{"compound": "Ag2CdSe3SiTe", "space_group": "No. 7", "method": "DFT-HSE06", "theoretical minimum vertical gap between the valence and conduction bands [eV]": 1.67, "crystal density [g/cm^3]": 5.46, "E_hull (compound itself excluded from the hull) [meV/atom]": 31}
{"compound": "GeNdSi", "space_group": "No. 74", "method": "DFT-r2SCAN", "middle principal plasma frequency normalised by the highest": 0.78, "α_sol (flat surface) [%]": 36, "visible light transmission (VLT) at 10 nm film thickness [%]": 24, "Q_LSP (−ε′/ε″) at 800 nm": 0.47, "R at 800 nm [%]": 68, "reflectance difference between polarizations at 800 nm [points]": 15}
{"compound": "Cd5OS4", "space_group": "Cmc21", "method": "r2SCAN+rVV10", "minimum principal piezoelectric strain coefficient for a field along the polar axis [pC/N]": -10.7, "k²_max (thickness-shear mode) [%]": 12.39, "largest thin-film transverse piezoelectric coefficient e31,f [C m⁻²]": 0.75, "highest thin-film figure of merit for energy harvesting (e31,f²/ε) [GPa]": 6.0}
{"compound": "antiperovskite CInNd3(100) slab", "method": "DFT-r2SCAN", "specific surface energy [J/m^2]": 0.94}
{"compound": "HgMgP4Sn2", "space_group": "No. 82", "method": "an optimally tuned hybrid with spin-orbit coupling", "theoretical electronic band gap [eV]": 1.30}
{"compound": "CaIn2P2", "space_group": "No. 194", "system": "gap: HSE06", "method": "Meep, on r2SCAN+rVV10 with the gap of HSE06", "mask-induced best-focus difference between two pitches [nm]": 11.7, "image contrast of the mask's dense lines [%]": 91.5}
{"compound": "Ag3Y2", "space_group": "No. 139", "method": "DFT-r2SCAN", "bulk modulus B [GPa]": 77}
{"compound": "sudburyite (PdSb)", "space_group": "P63/mmc", "system": "(10-11) surface", "method": "DFT-r2SCAN", "specific surface energy [J/m^2]": 0.78}
{"compound": "Bi2(SO4)3 (dibismuth trisulfate)", "space_group": "No. 15", "method": "DFT-HSE06", "theoretical minimum vertical gap between the valence and conduction bands [eV]": 6.05, "theoretical band gap in the presence of spin-orbit coupling [eV]": 4.83, "crystal density [g/cm^3]": 4.58, "E_hull (compound itself excluded from the hull) [meV/atom]": -43, "experimental value": "Bi2(SO4)3 (phase not stated): density 5.08 g/cm³"}
{"compound": "SrMg3SiN4", "space_group": "Cm", "method": "DFT-HSE06", "theoretical minimum vertical gap between the valence and conduction bands [eV]": 3.09, "theoretical band gap in the presence of spin-orbit coupling [eV]": 3.07, "crystal density [g/cm^3]": 3.61, "E_hull (compound itself excluded from the hull) [meV/atom]": 105, "experimental value": "SrMg3SiN4 (tetragonal, UCr4C4-type, I41/a): optical gap 3.9 eV"}
{"compound": "Rb2Ti4O9", "space_group": "C2/m", "method": "r2SCANh", "heat of formation [eV atom⁻¹]": -3.14}
{"compound": "Ge3Ti4V", "space_group": "No. 140", "method": "DFT-r2SCAN", "net magnetic moment μ [μ_B/atom]": 0.00}
{"compound": "AgHg2InTe4", "space_group": "No. 121", "method": "HSE06+D3", "theoretical minimum vertical gap between the valence and conduction bands [eV]": 0.58, "theoretical band gap in the presence of spin-orbit coupling [eV]": 0.31, "crystal density [g/cm^3]": 7.16, "E_hull (compound itself excluded from the hull) [meV/atom]": 5}
{"compound": "Al3Li3Ni2", "space_group": "No. 189", "method": "DFT-r2SCAN", "cell volume per atom [Å³ per atom]": 13.7}
{"compound": "Ti2Si", "space_group": "I4/mcm", "system": "(332) surface", "method": "DFT-PBEsol", "WF [eV]": 4.18}
{"compound": "Ge2O12Y5", "space_group": "No. 12", "method": "DFT-r2SCAN", "largest local moment [Bohr magnetons]": 0.13, "magnetisation μ_0M [T]": 0.05, "magnitude of the spin polarisation P at the Fermi energy [%]": 99, "E(lowest non-FM order) − E(FM) [meV per magnetic atom]": 6}
{"compound": "S5SnTb2", "space_group": "No. 55", "method": "DFT-r2SCAN", "r2SCAN-BTE phonon thermal conductivity at 300 K, maximised over all directions [W m⁻¹ K⁻¹]": 4.75}
{"compound": "half-Heusler TiPtGe", "space_group": "F-43m", "method": "DFT-HSE06", "theoretical electronic band gap [eV]": 1.63}
{"compound": "Fe3Ge", "space_group": "No. 225", "method": "DFT-r2SCAN", "net magnetic moment μ [μ_B/atom]": 1.79, "experimental value": "saturation moment per atom 1.323 μB (saturation magnetisation)"}
{"compound": "scheelite-type BaMoO4", "space_group": "I41/a", "method": "r2SCANh", "remark": "without LO-TO splitting", "highest Γ-point phonon frequency [cm-1]": 928, "experimental value": "highest zone-centre phonon 892 cm⁻¹ (spontaneous Raman)"}
{"compound": "BaLu2O4", "space_group": "Pnma", "method": "G0W0 with spin-orbit coupling", "theoretical electronic band gap [eV]": 5.27}
{"compound": "N4Sc3Ti2(101) slab", "space_group": "No. 12", "method": "DFT-r2SCAN", "WF [eV]": 2.71}
{"compound": "α-V2O5", "space_group": "Pmmn", "method": "r2SCAN+U, of the electrons alone, at long wavelengths", "linear birefringence": 0.507, "optical refractive index": 2.220, "experimental value": "refractive index 2.42"}
{"compound": "InRbTe2", "space_group": "No. 140", "method": "r2SCAN+rVV10", "r2SCAN-BTE phonon thermal conductivity at 300 K, maximised over all directions [W m⁻¹ K⁻¹]": 2.35}
{"compound": "Al2CrTi3", "space_group": "No. 65", "method": "DFT-r2SCAN", "cell volume per atom [Å³ per atom]": 15.2}
{"compound": "FeNi6Zr2", "space_group": "No. 12", "method": "DFT-r2SCAN", "heat of formation [eV atom⁻¹]": -0.35}
{"compound": "BiNd2O2", "space_group": "No. 139", "method": "DFT-PBEsol", "remark": "4f moments left out", "net magnetic moment μ [μ_B/atom]": 0.00}
{"compound": "MnCu5", "space_group": "C2/m", "method": "DFT-r2SCAN", "bulk modulus B [GPa]": 145}
{"compound": "beta-carborundum", "method": "DFT-HSE06", "heat of formation [eV atom⁻¹]": -0.28, "experimental value": "formation enthalpy -65.3 kJ/mol (β, cubic, 298 K)"}
{"compound": "Bi2Te3 (dibismuth tritelluride)", "space_group": "No. 62", "method": "r2SCAN+rVV10", "heat of formation [eV atom⁻¹]": -0.22, "experimental value": "Bi2Te3 (hexagonal, R-3m): formation enthalpy -0.163 eV/atom (298 K)"}
{"compound": "Ga2Sc", "space_group": "No. 65", "method": "DFT-r2SCAN", "phonon-limited resistivity at 300 K along the most conductive direction (r2SCAN) [μΩ-cm]": 16.75}
{"compound": "orpiment (arsenious sulfide)", "method": "a photodiode's simulation (drift-diffusion, with HSE06's gap and AMSET on r2SCAN's bands)", "η × f_3dB [GHz]": 0.00, "quantum efficiency at a wavelength of 670 nm [%]": 0.00}